Computed values

- trigonal MoPt2Se5Te (P3m1): HISS computed band gap 0.00 eV
- cubic MoTa4Ti (F-43m): TPSS computed band gap 0.00 eV
- tetragonal BeCu2S4Si (I-42m): DFT (LDA) computed band gap 1.40 eV
- rhombohedral S2Se2SnW (R3m), at 4.5 GPa: HSE06+D3(BJ) (remark: doubtful) computed band gap 0.25 eV
- hcp Ru (P63/mmc), +0.75% uniaxial strain along [11-20]: DFT (r2SCAN) computed band gap 0.00 eV [experiment: unstrained Ru (P63/mmc): band gap = 0 eV (a metal, no gap)]
- monoclinic AuCl3 (P21/c), biaxially strained by +0.5% in the (001) plane: HSE06+D3 computed band gap 2.60 eV
- MgTl2P2 (P63/mmc): hybrid DFT (HSE06) computed band gap 0.00 eV
- C14H6Br2O2 (P-1), at 8 GPa: r²SCAN+D3(BJ) computed band gap 1.04 eV
- orthorhombic HfO2 (Pmn21), applied [100]–[010] shear of +1.12%: DFT (r2SCAN) computed band gap 4.34 eV [experiment: unstrained HfO2 (monoclinic, P21/c): band gap = 5.8 eV]
- trigonal Bi2MnO6 (P-31m), in the MgBi2O6 lattice: PBEsol+DMFT computed band gap 0.00 eV
- orthorhombic CdO3Sr2 (Immm): DD-RSH-CAM+SOC computed band gap 4.42 eV
- orthorhombic BiCuTe3 (Cmc21): DFT (r2SCAN) computed band gap 0.35 eV
- scheelite-type GeHfO4, biaxially strained by -1.2% in the (110) plane: DFT (r2SCAN) computed band gap 4.96 eV
- rhombohedral Cu3Mg2O6Sb (R-3c), biaxially strained by -0.8% in the (10-10) plane: N12-SX computed band gap 2.59 eV
- Ba3Pb2Nb4O15 (P3m1): TASK computed band gap 3.73 eV
- trigonal C6CrNb2Ta3 (P3m1), uniaxial [1-100] strain of -4.5%, laterally clamped: DFT (r2SCAN) computed band gap 0.00 eV
- Ta2RuCo (P4/mmm), at 4 GPa: DFT-PBEsol computed band gap 0.00 eV
- Ba2MgCdAs4 (I-4m2), on the lattice of Ba2MgZnAs4: DFT-PBEsol computed band gap 0.00 eV
- TaRu5Si4 (P4/mmm): SOGGA computed band gap 0.00 eV
- Li3VS3Te (R3m): hybrid DFT (HSE06) computed band gap 2.50 eV
- monoclinic CoFePt4 (P21/m): hybrid DFT (HSE06) computed band gap 0.00 eV
- NiAgCuAl5 (P3m1): M06-SX computed band gap 0.00 eV
- rhombohedral CdPb6STe6 (R3m): hybrid DFT (HSE06) computed band gap 0.98 eV
- tetragonal Ba2O6ScTa (P4/mmm), uniaxial strain ε = -1.5% along [001]: PBE0 computed band gap 3.09 eV [experiment: unstrained Ba2O6ScTa (Fm-3m): band gap = 4.66 eV (powder, diffuse reflectance)]
- rhombohedral Li2NaRh3Te6 (R-3): optB88-vdW (remark: doubtful: the gap is so narrow that the bands may be crossed or inverted) computed band gap 0.10 eV
- tetragonal AgGaO4Zn2 (I-42m), at 8 GPa: hybrid DFT (HSE06) computed band gap 1.67 eV
- tetragonal Al4Cu5 (I4/mmm): WC computed band gap 0.00 eV
- orthorhombic Bi3Ga4InP2 (Imm2): revTPSS computed band gap 0.00 eV
- antiperovskite Lu3AlC (Pm-3m): hybrid DFT (HSE06) computed band gap 0.00 eV
- C9H8BrNO (P-1): CAM-B3LYP computed band gap 7.02 eV
- Ba3FeSn2O9 (P-3m1), at 2.5 GPa: MS1 computed band gap 0.00 eV
- orthorhombic Al5Sb3Se3 (Pmm2), uniaxial strain ε = +1.6% along [010]: hybrid DFT (HSE06) computed band gap 1.46 eV